Computed values

Within r²SCAN, V₂ReMn (P4/mmm) is found to have a bulk elastic modulus of 168 GPa.
Experimentally, CrTaO4 (alloy, P42/mnm) has a bulk modulus of 181 GPa. CrTaO₄ (Pmc2₁) was studied in r2SCAN+U, where its bulk elastic modulus equals 123 GPa.
Within r²SCAN, BiMgO₃ (R3) is found to have a bulk elastic modulus of 123 GPa.
Within r2SCAN+rVV10, InSb₃O₆ (Pbca) is found to have a bulk elastic modulus of 45 GPa.
AgCd₃ (P6₃/mmc) was studied in r²SCAN, where its bulk elastic modulus equals 73 GPa.
SrGaAsTe (Cmc2₁) was studied in r²SCAN, where its bulk elastic modulus equals 40 GPa.
Within r2SCAN+rVV10, CuTe₃ (Im3̄m) is found to have a bulk elastic modulus of 62 GPa.
AgCuHgGaS₄ (I4̄) was studied in r²SCAN, where its bulk elastic modulus equals 71 GPa.